First-principles data

With AM05, we obtain for AlNb (space group Fd-3m) a volume per atom of 16.4 Å3/atom. With BEEF-vdW, we obtain for ZrPd2Sn (space group Fm-3m) a volume per atom of 18.5 Å3/atom. Calculations on In2Ni9Sb (space group P-3m1) with HSE06 (remark: doubtful: the cell isn't fully relaxed) yield a volume per atom of 12.9 Å3/atom. As measured, unstrained Ni3Fe (Pm-3m) has a volume of 11.14 Å³/atom (diffraction). With MACE-MPA-0 (machine-learned potential), we obtain for L12 Ni3Fe (space group Pm-3m) (-1.2% biaxial strain in the (001) plane) a volume per atom of 11.0 Å3/atom. Calculations on Zn2CdMgS4 (space group Cm) with optB88-vdW yield a volume per atom of 22.6 Å3/atom. With PET-MAD-S 1.6 (machine-learned potential), we obtain for SrTe (space group P63/mmc) (pressurized to 4.5 GPa) a volume per atom of 34.2 Å3/atom. With r²SCAN, we obtain for Fe3CoPt2 (space group P4/mmm) a volume per atom of 13.1 Å3/atom. With EAM (force field), we obtain for ZrPtNi4 (space group F-43m) (at 2.5 GPa) a volume per atom of 12.5 Å3/atom. With HSE06, we obtain for Ta2Nb3V (space group R-3m) a volume per atom of 17.5 Å3/atom. With WC, we obtain for Li3ClI2 (space group Imm2) (-0.75% biaxial strain parallel to (001)) a volume per atom of 27.8 Å3/atom. Calculations on In2BPSb2 (space group I-4m2) with LDA yield a volume per atom of 24.9 Å3/atom. Calculations on Mg3CaGe8 (space group R-3m) with vdW-DF2 yield a volume per atom of 24.3 Å3/atom.